DFT results

Formula	Symmetry	Case	Theory	Remark	Result	experiment
trigonal Ga3AlNAs3	#156	-	SCAN	-	electronic density of states near the Fermi level (within about 0.2 eV) 0.064 states/eV per atom	-
rhombohedral IGZO	#160	+0.5% (10-10) biaxial strain	HSE	-	cell length c 25.98 angstrom; mass density 6.325 g/cm3; average nearest-neighbor distance 1.990 angstrom; minimum first-shell coordination distance d_min of O 1.911 angstrom; first-shell O bond distance (max.) 2.197 angstrom; strain component in the direction normal to (10-10) -0.511 %	InGaZnO4 (amorphous): density = 5.9 g/cm³ (film, X-ray reflectivity)
trigonal CaCd2P2	#164	+1% (0001) biaxial strain	DFT-LDA	-	elastic strain energy 1.938 meV atom⁻¹; direction-averaged in-plane stress σ_ip (positive for tension) 1.531 GPa	-
Mn2PtPdNi4	Pmm2	-	DFT-LDA	-	magnetization M 1.17 Bohr magnetons per atom	-
monoclinic C2As2F12N2Te4	#14	at a pressure of 3 GPa	r2SCAN+D3(BJ)	-	volume per atom 16.2 Å³ per atom	-
Sr2Ca2AsBiO	I4mm	+1.5% biaxial strain in the (110) plane	GGA-PBEsol	-	volume per atom 26.8 Å³ per atom	-
FeIr3Ga2	P4/mmm	-	SevenNet-0 (machine-learned potential)	-	minimum optical phonon frequency ω_min at the Γ point (imaginary modes negative) 59.02 cm^-1	-
SnTiSe3Te	Cm	-	r2SCAN+rVV10	-	mass density 5.580 g/cm3; average nearest-neighbor distance 2.626 angstrom; lattice constant a 14.41 angstrom; b-axis lattice constant 3.686 angstrom; cell length c 6.716 angstrom; conventional-cell β 117.6 °	-
tetragonal CaPdPtGe2	#119	-	HSE12	-	volume per atom 18.8 Å³ per atom	-
tetragonal GeCO4	#82	-	MACE-MPA-0 (machine-learned potential)	-	C44 31.70 GPa; ν_H 0.252; aggregate compressional wave velocity V_P 4.821 km s⁻¹; transverse wave speed c_T in a polycrystalline solid 2.777 km s⁻¹; elastic Debye temperature θ_D 403.7 K	-
LiTaTe2	P63/mmc	-	optB88-vdW	-	volume per atom 23.2 Å³ per atom	-
hexagonal CsScS2	#194	constrained to the CsTmS2 lattice	HSE	-	computed bandgap 2.83 eV	-
In5Ga3Te8	Pm	-	GGA-PBEsol	-	volume per atom 27.7 Å³ per atom	-
trigonal ordered Hf0.25Zr0.75S1.5Se0.5	#156	-	TM	doubtful: it includes the strain energy of another functional's geometry	ΔE_f -1.59 eV/atom	-
rhombohedral Ru3Ir2Co2	#166	-	GGA-PBEsol	-	magnetization M 0.41 Bohr magnetons per atom	-
tetragonal MnNiGe4	#123	-	r²SCAN	-	computed bandgap 0.00 eV	-
orthorhombic Fe4Co3PtB4	#38	-	PBEsol+DMFT	-	maximum PM-phase persistent d-shell moment 1.350 Bohr magnetons; instantaneous d-shell moment (maximum over sites) 2.142 Bohr magnetons; quasiparticle mass enhancement 2.422	-
rhombohedral SrPdSb2O6	#146	constrained to the SrPdBi2O6 lattice	rSCAN	-	electron effective mass m* 1.14 m_0	-
triclinic C10H2CuF12O4	#2	at a pressure of 1 GPa	DD-r2SCANH	-	largest atomic spin magnetic moment 0.809 Bohr magnetons	-
β-MoSi2	P6222	+1.5% uniaxial strain along [0001]	HSE	-	computed E_g (direct) 1.213 eV; elastic strain energy 3.511 meV atom⁻¹; uniaxial stress σ (positive in tension) 5.689 GPa	-
fct iron platinum	-	-	EAM (force field)	-	volume per atom 12.8 Å³ per atom	volume = 13.80 Å³/atom (diffraction)
rhombohedral V2Hf2C3	#160	-	r²SCAN	-	electronic density of states near the Fermi level (within about 0.2 eV) 0.461 states/eV per atom	-
PdCo2PtGe2	Amm2	-	PBEsol+DMFT	-	maximum PM-phase persistent d-shell moment 0.754 Bohr magnetons; instantaneous d-shell moment (maximum over sites) 1.543 Bohr magnetons; quasiparticle mass enhancement 2.434	-
tetragonal nickel indium sulfide	#82	-	GGA-PBEsol	-	electronic density of states near the Fermi level (within about 0.2 eV) 0.632 states/eV per atom; spin polarization near the Fermi level -70.21 %; largest atomic spin magnetic moment 1.093 Bohr magnetons	-